Computed values

| compound | symmetry | expt. | functional | result |
|---|---|---|---|---|
| AgCu2AlSe4 | I-42m | - | r2SCAN | highest NQR line (Al) 0.529 MHz; field gradient Vzz (Se) -2.88 ×10²¹ V/m²; field gradient's asymmetry (Se) 0.94 |
| Na2Ni2FeO6 | C2/m | - | r2SCAN+U | energy of formation -1.36 eV per atom |
| Hf2Ir3Sn2 | R3m | - | r2SCAN | log moment slope with log volume -0.01; hydrostatic bulk modulus 188 GPa |
| Mg3PdAu2 | P4/mmm | - | r2SCAN | resistivity times mean free path along worst axis 11.3 ×10⁻¹⁶ Ω m² |
| Cs2NaGeSb2 | Ibam | - | r2SCAN+rVV10 | band centre from the Fermi level (filled shells, Sb 5s) -8.87 eV; electrons per atom (filled shells, Sb 5p) 4.1; band centre from the Fermi level (filled shells, Sb 5p) -2.03 eV |
| BiMoS | C2/m | - | r2SCAN+rVV10 | electrons per atom (filled shells, Bi 6s) 1.8; band centre from the Fermi level (filled shells, Bi 6s) -11.03 eV; electrons per atom (filled shells, Bi 6p) 3.1; band centre from the Fermi level (filled shells, Bi 6p) -2.78 eV; electrons per atom (filled shells, Mo 4d) 5.3; band centre from the Fermi level (filled shells, Mo 4d) -3.07 eV |
| Ir2SnSb | Pmc21 | - | r2SCAN | energy of formation -0.27 eV per atom |
| PrNiO3 perovskite | Pnma | - | r2SCAN+U | nearest neighbours (Ni–O) 1.94 Å; nearest neighbours (Pr–O) 2.40 Å |
| KEuMnO3 | Cmcm | - | r2SCAN+U | field gradient Vzz (K) -0.65 ×10²¹ V/m²; field gradient's asymmetry (K) 0.98; quadrupole coupling size (K) 0.949 MHz; highest NQR line (K) 0.545 MHz; field gradient Vzz (Mn) -6.84 ×10²¹ V/m²; field gradient's asymmetry (Mn) 0.68 |
| Pb2EuS3 | P-3m1 | - | r2SCAN+rVV10 | states at the Fermi level per eV per atom of its element (Pb 6s) 0.00; states at the Fermi level per eV per atom of its element (Pb 6p) 0.003; states at the Fermi level per eV per atom of its element (Eu 5d) 0.003; states at the Fermi level per eV per atom of its element (Eu 4f) 0.34; states at the Fermi level per eV per atom of its element (S 3p) 0.003 |
| Ta4GaP | P4/mcc | - | r2SCAN | interband ε2 (0.5 eV) 67; interband ε2 (0.75 eV) 48; interband ε2 (1 eV) 33; interband ε2 (1.25 eV) 28; interband ε2 (1.5 eV) 27; interband ε2 (2 eV) 27 |
| Ti5Pt6Cu | Immm | - | r2SCAN | mean Bader basin volume (Ti) 9.6 Å³; mean Bader basin volume (Pt) 20.1 Å³; mean Bader basin volume (Cu) 11.6 Å³ |
| V8Mo4Cr | C2/m | - | r2SCAN | interband ε2 (0.5 eV) 134; interband ε2 (0.75 eV) 57; interband ε2 (1 eV) 38; interband ε2 (1.25 eV) 33; interband ε2 (1.5 eV) 32; interband ε2 (2 eV) 29 |
| Ba2V2O7 | C2/m | Ba2V2O7 (P-1): band gap 3.09 eV (powder, UV-visible absorption edge) | r2SCAN | calculated band gap 3.71 eV |
| CeIr2B2 | Fddd | - | r2SCAN | mean Bader charge (Ce) 1.64 e; mean Bader charge (Ir) -0.87 e; mean Bader charge (B) 0.05 e |
| Ag2GeSiSe4 | Pmn21 | - | r2SCAN+rVV10 | nearest neighbours (Si–Se) 2.26 Å; nearest neighbours (Ge–Se) 2.52 Å; nearest neighbours (Ag–Se) 2.62 Å |
| Cs8AuI4Cl3 | R-3m | - | r2SCAN+rVV10 | volume 48.9 Å³ per atom |
| InAsSe3 | C2/m | - | r2SCAN+rVV10 shifted to the HSE06 gap | refractive index at long wavelengths 2.72; electronic permittivity 7.41; refractive index at 589 nm 2.97; birefringence at long wavelengths 0.315; birefringence at 589 nm 0.337; onset of direct absorption at 1 per μm 1.23 eV |
| Li3PaU2S6 | C2/m | - | r2SCAN | plasma frequency 1.25 eV; rms Fermi velocity 2.27 ×10⁵ m/s; resistivity times mean free path 72.9 ×10⁻¹⁶ Ω m²; lowest plasma frequency 0.19 eV; highest plasma frequency 1.53 eV; resistivity times mean free path along best axis 49.0 ×10⁻¹⁶ Ω m² |
| NiPt5Bi | P4/mmm | - | r2SCAN | mean Bader basin volume (Ni) 9.8 Å³; mean Bader basin volume (Pt) 17.9 Å³; mean Bader basin volume (Bi) 21.3 Å³ |
| KAlSi3O8 | P-1 | - | r2SCAN shifted to the HSE06 gap | onset of direct absorption at 1 per μm 7.78 eV; calculated onset above band gap 0.95 eV; onset of direct absorption at 10 per μm 8.84 eV; direct absorption at 589 nm 0.00 per μm; efficiency of an ideal solar cell 0.5 μm thick by direct absorption 0.0 % |
| LiPbI3 | P21/m | - | r2SCAN+rVV10 shifted to the HSE06 gap | refractive index at long wavelengths 2.23; electronic permittivity 4.99; refractive index at 589 nm 2.37; birefringence at long wavelengths 0.071; birefringence at 589 nm 0.096; Abbe number 12 |
| Ag4TeSe2 | P1 | - | r2SCAN | elastic constant (C24) -2.7 GPa; elastic constant (C25) 2.2 GPa; elastic constant (C26) -1.5 GPa; elastic constant (C34) -6.0 GPa; elastic constant (C35) 1.6 GPa; elastic constant (C36) 5.0 GPa |
| NiPt(NH3)4(C2O4)2·4H2O | I222 | - | HSE06 | calculated band gap 4.62 eV |